Simulation summary

Task: estimate the HSE06@PBE result for InAlO3 in R3c (+1% biaxial strain in the (11-20) plane, other dimensions held).
Answer: calculated E_g 3.94 eV

Q: What does r²SCAN+rVV10 give for Ni3InBi in P-6m2?
A: The calculated E_g is 0.00 eV.

Task: estimate the PBE0@PBE result for In2SiF6 in Fm-3m.
Answer: calculated E_g 5.40 eV

Task: estimate the HSE06@PBE result for GaAl2Sb2As in Imm2 (+1.5% biaxial strain in the (001) plane).
Answer: calculated E_g 1.06 eV

Q: What does MS2 give for wurtzite ZnSe in P63mc (+1.5% biaxial strain in the (0001) plane, other dimensions held)?
A: The calculated E_g is 1.65 eV.
In the lab, unstrained ZnSe (wurtzite, P63mc) shows a band gap of 2.8 eV (0 K, direct).

Q: What does DFT-LDA give for rock-salt AgCl?
A: The calculated E_g is 0.62 eV.
Experiment gives it a band gap of 3.2 eV (indirect).

Task: estimate the GW (G₀W₀@PBE) result for Cd2Ga2O5 in P-3m1 (at 4 GPa).
Answer: calculated E_g 1.57 eV

Task: estimate the GW (G₀W₀@PBE) result for cubic perovskite CsHgF3 in Pm-3m.
Answer: calculated E_g 2.23 eV

Task: estimate the r²SCAN result for TaNbC2 in Cm (-0.5% uniaxial strain along [001]).
Answer: calculated E_g 0.00 eV

Q: What does HSE06@PBE give for Cs2GeSnI6 in P4/m?
A: The calculated E_g is 0.66 eV.
Experiment gives Cs2GeSnI6 (alloy, R3m) a band gap of 1.5 eV (film, optical absorption).

Task: estimate the r²SCAN result for Ba2ScNbO6 in P4/mmm (-0.5% uniaxial strain along [110]).
Answer: calculated E_g 0.88 eV

Task: estimate the GGA-PBEsol result for Sn5Cu3O8 in P4mm.
Answer: calculated E_g 0.00 eV

Q: What does HSE give for LaYO3 in P3m1 (-0.75% uniaxial strain along [0001])?
A: The calculated E_g is 5.53 eV.

Task: estimate the GGA-PBE result for a two-dimensional (2D) nanosheet of AsP.
Answer: calculated E_g 0.58 eV

Task: estimate the GGA-PBE result for MoNb in P4/mmm (on the lattice of MoNi).
Answer: calculated E_g 0.00 eV

Task: estimate the HSE result for CdCl2 in R-3m (+1.5% biaxial strain in the (0001) plane).
Answer: calculated E_g 4.45 eV
Measurements on unstrained CdCl2 (R-3m) find a band gap of 6.4 eV (single crystal, near-normal-incidence reflectance).